{"formula": "ordered In0.8Al0.2P", "sg": "R3m, rhombohedral", "xc": "PET-OMat-S (machine-learned potential)", "volume [Å³/atom]": 25}
{"formula": "Cu", "sg": "Fm-3m", "xc": "PW91", "volume [Å³/atom]": 12, "lab value": "volume = 11.58 Å³/atom (diffraction)"}
{"formula": "ordered Ta1.5Nb0.5CN", "sg": "I4/mmm, tetragonal", "xc": "PET-OMAD-S (machine-learned potential)", "volume [Å³/atom]": 11}
{"formula": "SnTiZrPb3O9", "sg": "Pm, monoclinic", "xc": "LDA", "volume [Å³/atom]": 13}
{"formula": "CaMg7O2F12", "sg": "Pm", "xc": "SevenNet-0 (machine-learned potential)", "volume [Å³/atom]": 11}
{"formula": "SnGeCSi5", "sg": "Cm, monoclinic", "xc": "MACE-MPA-0 (machine-learned potential)", "remark": "doubtful: it relaxed to a cell whose proportions differ from the given one's by over 8%", "volume [Å³/atom]": 19}
{"formula": "ordered CdS0.6Se0.4", "sg": "R-3m, rhombohedral", "xc": "GGA-PBE", "volume [Å³/atom]": 22}
{"formula": "Sn4Au4NiCuAg2", "sg": "C2/m, monoclinic", "xc": "GGA-PBE", "volume [Å³/atom]": 20}
{"formula": "PbCs2GeBr6", "sg": "I4/m, tetragonal", "xc": "PET-OMAD-S (machine-learned potential)", "volume [Å³/atom]": 36}
{"formula": "ordered CdS0.5Se0.5", "sg": "P-4m2, tetragonal", "xc": "PET-OMat-S+D3(BJ) (machine-learned potential)", "volume [Å³/atom]": 27}
{"formula": "Pd2NiCs2Se4", "sg": "Fmmm, orthorhombic", "xc": "GGA-PBE", "volume [Å³/atom]": 30}
{"formula": "ordered Ga0.25Al0.75As0.5Sb0.5", "sg": "Pm, monoclinic", "xc": "GGA-PBEsol", "volume [Å³/atom]": 26}
{"formula": "AlBAs2", "sg": "R3m, rhombohedral", "xc": "LDA", "volume [Å³/atom]": 18}
{"formula": "AlGa3In2Sb5As", "sg": "Cm, monoclinic", "xc": "MACE-MPA-0+D3(BJ) (machine-learned potential)", "volume [Å³/atom]": 30}
{"formula": "Co3S4", "sg": "Fd-3m", "xc": "SevenNet-0 (machine-learned potential)", "volume [Å³/atom]": 14, "lab value": "volume = 14.84 Å³/atom (diffraction)"}
{"formula": "Zn3LaO4", "sg": "P-43m, cubic", "xc": "MACE-MPA-0 (machine-learned potential)", "volume [Å³/atom]": 15}